crystal; symmetry; case; lab value; method; remark; result
Pt4In(001) surface; Imma, #74; 6.9 Å thick; -; rev-vdW-DF2; -; density of states within about 0.2 eV of the Fermi energy 1.047 states/eV per atom
Pb4SSe3; P4/mmm, #123; neutral Se antisite on the Pb site (Se_{Pb}) (next to 4 S and 2 Se), 32 atoms per supercell; -; DFT-r2SCAN; -; calculated gap between the highest occupied and lowest unoccupied levels 0.000 eV
Ni2Cu4Al(11-20) surface; R3m, #160; 6.4 Å thick; -; DFT-r2SCAN; -; work function Φ 4.42 eV
Pt6PdSn; P4/mmm, #123; neutral Sn antisite on the Pt site (Sn_{Pt}) (next to 4 Pd and 8 Pt), 32 atoms per supercell; -; LDA (VWN); -; density of states within about 0.4 eV of the Fermi energy 0.916 states/eV per atom
TaTi2SiC4; P3m1; -; -; MACE-MPA-0 (machine-learned potential); without LO-TO splitting; highest-frequency Γ mode without LO–TO splitting 594 1/cm
Pt2ZnSi2; C2/m, #12; -; -; DFT-r2SCAN; -; density of states within about 0.2 eV of the Fermi energy 0.263 states/eV per atom
TaSn2; P6422; (0001) surface, 14.8 Å film; -; r2SCAN-L; -; work function Φ 4.24 eV
Ga2SeS; P2/m, #10; -; -; HISS; -; calculated bandgap 2.46 eV
YTa2Ni9; R-3m, #166; neutral Ta-site vacancy (V_{Ta}), 36-atom supercell, referenced to the pure elements; -; DFT-r2SCAN; -; defect formation enthalpy ΔHf 2.47 eV
indium tantalate (InTaO4); C2, #5; -; -; DFT-PBEsol; -; enthalpy of formation -2.40 eV per atom
Pd5Te2(100) surface; C2/m, #12; 12.4 Å thick; -; SG4; doubtful: the cells may differ in a second way, such as a distortion that only some of them made, so their differences needn't come from the stated change; work function Φ 4.69 eV
LaZnAs2(100) surface; P4/nmm, #129; 6.1 Å thick; -; DFT-r2SCAN; -; density of states within about 0.2 eV of the Fermi energy 0.371 states/eV per atom
Sr3PdSn3Bi2(10-10) surface; P-62m, #189; 14.1 Å thick; -; BEEF-vdW; doubtful: it includes the strain energy of another functional's geometry; E_surf 0.38 J/m²
Co2PtNi2Al5; P4mm; -; -; DFT-r2SCAN; -; "lattice parameter a 2.847 Å; c lattice constant 14.90 Å"
L12 FePd3; Pm-3m, #221; -; ordered moment = 3.1 μB (Cu3Au type, for Fe, atomically ordered, neutron diffraction); AM05; -; "density of states within about 0.4 eV of the Fermi energy 1.123 states/eV per atom; spin polarization near the Fermi level -53.54 %; maximum local spin moment 3.246 μ_B"
CdGa4P4Se; Cm, #8; -; -; SevenNet-l3i5+D3(BJ) (machine-learned potential); -; volume per atom 21.6 Å³ per atom
Y6SiTe3S2; C2/m, #12; -; -; DFT-HSE06; -; calculated bandgap 0.00 eV
GaAlNP; Cm; Te substituting for P (site 2 of 3), 1 in 9; -; DFT-PBEsol; -; ΔE_sub 1.97 eV
nickel disilicide (NiSi2); I4/mmm, #139; neutral Si-site vacancy (V_{Si}), 24-atom supercell at -0.75% equibiaxial strain parallel to (001), Ni-rich growth conditions; -; DFT (LDA); doubtful: it includes the strain energy of another functional's geometry; defect formation enthalpy ΔHf 0.57 eV
Sr2AlNbO6; Fm-3m; Y substituting for Nb, 1 in 4; -; DFT-r2SCAN; -; "lattice parameter a 7.879 Å; average of the 6 shortest interatomic distances from the doping site 2.160 Å; volume change per atom 3.580 %"
CaPdAuGa2; P4/nmm; (100) surface, 4.2 Å film; -; DFT-HSE06; doubtful; density of states within about 0.2 eV of the Fermi energy 0.282 states/eV per atom
Mg5Ta4; I4/mmm, #139; -; -; DFT-PBEsol; -; θD^el 309.2 K
MgS2(001) surface; Pa-3, #205; 15.2 Å thick; -; mTASK; -; conduction band minimum below the vacuum level 2.07 eV
MnFe2Ge; I4/mmm, #139; -; MnFe2Ge (alloy, P63/mmc): saturation moment per atom = 1.375 μB (saturation magnetization); DFT-PBEsol; -; net magnetic moment μ 0.75 Bohr magnetons per atom
TiMo3S4Se2Te2; Cm; -; -; r2SCAN+D3(BJ); -; enthalpy of formation -0.84 eV per atom
PuO; R-3m; neutral Pu vacancy, 28-atom cell; -; DFT-HSE06; -; "total spin moment ms of the cell 6.003 μ_B; maximum local spin moment 4.551 μ_B"
NbW4Mo5(101) surface; P4/mmm, #123; 9.3 Å thick; -; DFT-r2SCAN; -; work function Φ 3.84 eV
SrMnNiGe2(100) surface; I-4m2, #119; 6.2 Å thick; -; DFT-HSE06; -; "density of states within about 0.2 eV of the Fermi energy 0.283 states/eV per atom; spin polarization near the Fermi level 6.54 %; maximum local spin moment 3.965 μ_B"
Ba4N4ClF; C2; -; -; DFT-r2SCAN; -; volume per atom 22.2 Å³ per atom
ZrSnS4; C2/m, #12; -; -; rVV10; doubtful: differences from other cells or methods may come from unequal k-meshes, smearings or other settings; directionally averaged hole effective mass (harmonic mean) 0.586 m₀
TiPbO4; I4_1md, #109; -; -; DFT-HSE06; -; "calculated maximum gap around the Fermi energy 2.539 eV; calculated gap between the highest occupied and lowest unoccupied levels 2.539 eV"
Co6GaAl5; Cmmm; neutral Co vacancy (next to 6 Al and 2 Ga), 36-atom cell; -; DFT-PBEsol; doubtful: the average over energy may be far from the value at the Fermi level itself, and can even change the other way; density of states within about 0.4 eV of the Fermi energy 0.463 states/eV per atom